Calculated properties

At the PBEsol level, SrPbO2 [Pmmn] shows a V/N of 21 A^3/atom.

At the HSE12 level, Ru2 Ta1 [Cmmm] shows a Debye temperature ΘD from the average sound velocity of 379.9 K.

Measurements on unstrained Mg2Si (Fm-3m) find a highest zone-centre phonon of 266.9 cm⁻¹ (300 K, infrared-active TO mode). According to WC, antifluorite Mg2Si (+2.4% axial strain along [001] at fixed cross-section) (remark: without LO-TO splitting) has a highest Γ-point phonon frequency of 267 cm-1.

According to PBEsol, Zr2TaNb5O12 [P1] (remark: doubtful) has an electron effective mass m* of 2.11 m_e.